Compound, Space group, Case, Method, Remark, Result, measured
As3Sb3Se4Te5, -, sheet, r2SCAN+rVV10, doubtful, ionization energy 4.8 eV, -
HfSn3O8, "P2/m, #10", "Bi_Sn (site 2 of 2), 1 in 6", DFT (PBEsol), -, substitution energy 2.7 eV, -
InGaAl2P4, Cm, "(010) surface, 3.9 Å film", LAK, doubtful: it includes the strain energy of another functional's geometry, surface energy 0.7 J/m2, -
wurtzite BP, -, "Ga_B, 1 in 18", HSE06@PBE, -, calculated widest gap near the Fermi level 1.731 eV; calculated gap between filled and empty levels 1.731 eV, undoped BP (F-43m): band gap 2.1 eV
Ta2ZnS4, "P-3m1, #164", "Ni_Zn, 1 in 4", PBE+D3(BJ), -, substitution energy -0.4 eV, -
PdIr3Si8, "Cmmm, #65", -, MACE-MPA-0 (machine-learned potential), -, formation energy -0.4 eV/atom, -
Pt2Mo-type VNi2, "Immm, #71", "(010) face, 8.9 Å film", DFT (LDA), -, density of states within about 0.2 eV of the Fermi level 1.203 states/eV per atom, -
GeSb2Se4, R3m, "sheet, 1 layer", vdW-DF-cx, -, cleavage energy 0.4 J/m2, -